DFT results

formula, symmetry, system, measured, theory, remark, result
ordered Hf0.8Ti0.2S2, "P-3m1, #164", -, -, HSE06+D3(BJ), -, calculated maximum bandgap in the neighbourhood of the Fermi energy 1.250 eV; calculated energy gap between occupied and unoccupied states 1.250 eV
wolframite-type MgMoO4, -, "Ag on the Mg site (Ag_Mg), 1 in every 4 substituted", "undoped MgMoO4 (C2/m): band gap 4.97 eV (single crystal, optical absorption edge)", DD-r2SCANH, doubtful, calculated maximum bandgap in the neighbourhood of the Fermi energy 1.637 eV; calculated energy gap between occupied and unoccupied states 1.637 eV
BaMnO3, R3m, -, "BaMnO3 (P63/mmc): ordered moment 1.31 μB (for Mn, 1.7 K, neutron powder diffraction)", DFT-HSE06, -, calculated maximum bandgap in the neighbourhood of the Fermi energy 3.510 eV; calculated energy gap between occupied and unoccupied states 3.510 eV; largest atomic spin magnetic moment 2.728 Bohr magnetons
GeO2, "I-4, #82", "Sb on the Ge site (Sb_Ge), 1 in every 12 substituted", "undoped GeO2 (rutile, P42/mnm): band gap 4.68 eV", DFT-HSE06, -, calculated maximum bandgap in the neighbourhood of the Fermi energy 2.336 eV; calculated energy gap between occupied and unoccupied states 1.976 eV; cell spin magnetic moment 1 Bohr magnetons; largest atomic spin magnetic moment 0.223 Bohr magnetons